Computed values

r2SCAN+rVV10 gives La3CBr5 in C2/c a formation enthalpy of -1.91 eV per atom. r2SCAN predicts that Ga2HfSe4 in P3m1 has a formation enthalpy of -1.06 eV per atom. PBE predicts that NiHf2Te2 in R-3m has a formation enthalpy of -0.43 eV per atom. PBE gives Ti₅SnS₄ in R-3m a formation enthalpy of -1.19 eV per atom. r2SCAN gives NaFe(SeO3)2 in P21/c a formation enthalpy of -1.26 eV per atom. PBE gives ThVN₃ in Pnma a formation enthalpy of -1.21 eV per atom. r2SCAN+rVV10 predicts that Bi₂C₄₀(CO₃)₃ in R3 has a formation enthalpy of -0.36 eV per atom. r2SCAN+U gives BeMnF₄ in I4₁/amd a formation enthalpy of -3.24 eV per atom. r2SCAN predicts that Mn5Al8 in I4/mmm has a formation enthalpy of -0.18 eV per atom. When Mn5Al8 (R3m) is measured, the formation enthalpy is -40.8 kcal/mol (298 K). r2SCAN predicts that K4Nb4V2O17 in P3m1 has a formation enthalpy of -2.67 eV per atom. r2SCAN+U predicts that iron(II) titanate (FeTiO₃) in P1 has a formation enthalpy of -2.53 eV per atom. In the lab, FeTiO3 (ilmenite, R-3) shows a formation enthalpy of -1233.3 kJ/mol (298 K). r2SCAN gives NiAs-type scandium monotelluride a formation enthalpy of -1.34 eV per atom. r2SCAN predicts that NbRh in P4/mmm has a formation enthalpy of -0.45 eV per atom. r2SCAN+rVV10 gives Cs₃VSe₄ in Pnma a formation enthalpy of -1.33 eV per atom. PBE predicts that Ni₈Zn₂Al₃Si₃ in R3 has a formation enthalpy of -0.53 eV per atom. r2SCAN+D4 predicts that half-Heusler LuPtBi in F-43m has a formation enthalpy of -1.09 eV per atom. PBEsol predicts that Zr₁₀Fe₁₀Si₁₀H₉ in P-4 has a formation enthalpy of -0.73 eV per atom. r2SCAN+rVV10 predicts that TlBCl₄ in P-1 has a formation enthalpy of -1.16 eV per atom. r2SCAN+rVV10 predicts that MgMn₄Te₅ in C222₁ has a formation enthalpy of -0.63 eV per atom. r2SCAN gives TlAuCl2 in Cmme a formation enthalpy of -0.76 eV per atom. PBE predicts that YNiSi₃ in Cmmm has a formation enthalpy of -0.70 eV per atom. r2SCAN predicts that Fe5Co8Si3 in Pm-3m has a formation enthalpy of -0.35 eV per atom. r2SCAN+rVV10 predicts that BaMoO3Br2 in P3m1 has a formation enthalpy of -2.12 eV per atom. HSE06 gives Y₂Ti₂O₄Se₃ in I4/mmm a formation enthalpy of -2.67 eV per atom. r2SCAN predicts that DyCuGe2 in Cmcm has a formation enthalpy of -0.56 eV per atom. PBE gives Sc₆RhTe₂ in P-62m a formation enthalpy of -0.79 eV per atom. r2SCAN gives AlSn₂PO₆ in P-31c a formation enthalpy of -2.13 eV per atom. r2SCAN+U+rVV10 predicts that MnFeO₂(OH)₂ in P1 has a formation enthalpy of -1.56 eV per atom. r2SCAN+rVV10 predicts that K₂Te₅ in Cmcm has a formation enthalpy of -0.62 eV per atom. r2SCAN+rVV10 predicts that NiAs-type nickel bismuthide has a formation enthalpy of 0.00 eV per atom. Measurements on it find a formation enthalpy of -7.8 kJ/mol, or -0.0404 eV/atom. PBE predicts that Heusler Ni2MnSn in Fm-3m has a formation enthalpy of -0.14 eV per atom. As measured, it has a formation enthalpy of -119 kJ/mol (give or take 0.03, by high-temperature direct reaction calorimetry). r2SCAN gives Ta₁₀Mo₂Ni₇ in Cmmm a formation enthalpy of -0.22 eV per atom.